First-principles data

Cu₃RuS₄ (space group I4̄2m), neutral Cu-on-Ru antisite defect, 32-atom cell / DFT (LDA) / density of states within about 0.4 eV of the Fermi level: 0.577 states/eV per atom
CoFeSi, (010) thin film, about 7 Å thick, with Zr for the outermost Co / DFT (r2SCAN) (remark: doubtful) / density of states within about 0.2 eV of the Fermi level: 0.597 states/eV per atom / spin polarisation near the Fermi level: -26.41 % / largest spin moment on one atom: 2.811 μB
Al₅Co₄Ru (space group P4/mmm), (110) surface, 8.1 Å film / hybrid DFT (HSE06) / calculated band gap: 0.00 eV
ZnSc₂ (space group I4/mmm), (100) surface, 6.5 Å film / PET-OMat-S (machine-learned potential) / surface energy: 1.19 J/m²
TlEr (space group Pm3̄m), (110) surface, 10.6 Å film / DFT-PBEsol (remark: doubtful) / density of states within about 0.2 eV of the Fermi level: 4.262 states/eV per atom
Li2HfCl6, sheet / HSE12s / calculated widest gap near the Fermi level: 5.865 eV / calculated gap between filled and empty levels: 5.865 eV
MnPd5 (space group C2/m) / OFR2 (remark: not the ground state) / magnetic moment: 0.84 μB per atom
CuRhF6 (space group R-3) / DFT-PBEsol / largest spin moment on one atom: 0.746 μB
IrNb₂HfO₈ (space group Cmmm) / r²SCAN-L / density of states within about 0.4 eV of the Fermi level: 0.143 states/eV per atom
Zn₃PdBa₄ (space group Pmm2), neutral Zn vacancy defect (site 1 of 3), 32-atom cell / r²SCAN+SOC / density of states within about 0.4 eV of the Fermi level: 0.855 states/eV per atom
ZnCu₆Pt₅ (space group Immm), (001) surface, 17.1 Å film / hybrid DFT (HSE06) / density of states within about 0.2 eV of the Fermi level: 0.299 states/eV per atom
FeCoPt2 (space group Cm), (010) surface, 8.0 Å film / DFT (r2SCAN) / work function: 4.61 eV
Pb2SeTe (space group Pm), Sb substituting for Te (site 2 of 3), 1 in 6 / DFT (LDA) / calculated widest gap near the Fermi level: 0.403 eV / calculated gap between filled and empty levels: 0.000 eV; vs measured: undoped PbSe0.5Te0.5 (alloy, Fm-3m): band gap 0.3 eV (300 K, optical gap)
Mg₂HgSnS₃Te (space group Imm2) / hybrid DFT (HSE06) (remark: doubtful: it includes the strain energy of another functional's geometry) / energy of mixing from Hg2Mg2S3Te and Sn2Mg2S3Te in the P4mm structure: 9.084 meV/atom
Y2SbO2 (space group Fmmm) / DFT (r2SCAN) / density of states within about 0.4 eV of the Fermi level: 0.147 states/eV per atom
Sc5Al3N8 (space group P4mm) / r²SCAN+D3(BJ) / calculated widest gap near the Fermi level: 0.607 eV / calculated gap between filled and empty levels: 0.607 eV
YRh4B4 (space group P42/nmc), N substituting for B, 1 in 16 / DFT (r2SCAN) / lattice constant a: 5.339 Å / lattice constant c: 7.392 Å / mean distance from the doped site to its nearest neighbour: 1.397 Å / change in volume per atom: 0.817 %
Ru₂WTa₃ (space group Imma), (001) surface, 6.7 Å film / DFT (r2SCAN) / work function: 4.75 eV
AlTa₂O₆ (space group P4₂/mnm), (001) surface, 8.9 Å film / vdW-DF2 (remark: doubtful: it includes the strain energy of another functional's geometry) / surface energy: 2.07 J/m²
AuTiZr₂ (space group P4/mmm), (110) surface, 6.6 Å film / DFT-PBEsol / density of states within about 0.2 eV of the Fermi level: 1.311 states/eV per atom
triiron aluminide (Fe₃Al) (space group P4/mmm), Mn dopant on a Fe site (next to 2 Al and 12 Fe), 1 in 24 / DFT (r2SCAN) / density of states within about 0.4 eV of the Fermi level: 0.554 states/eV per atom / spin polarisation near the Fermi level: -34.65 % / net spin moment of the cell: 59.27 μB / largest spin moment on one atom: 3.058 μB
Bi₂MgBa₂ (space group Cmc2₁), (110) surface, 14.4 Å film / hybrid DFT (HSE06) / surface energy: 0.63 J/m²
Ca2Ir4Ga3Sn (space group P-4m2), neutral Ga interstitial, 30-atom cell / DFT-PBEsol / density of states within about 0.4 eV of the Fermi level: 0.411 states/eV per atom
ilmenite-type ZnSnO3 (space group R-3), As substituting for Zn, 1 in 8 / hybrid DFT (HSE06) / calculated widest gap near the Fermi level: 2.262 eV / calculated gap between filled and empty levels: 0.000 eV; vs measured: undoped ZnSnO3 (R-3): optical gap 3.7 eV (at an unstated temperature, by optical absorption)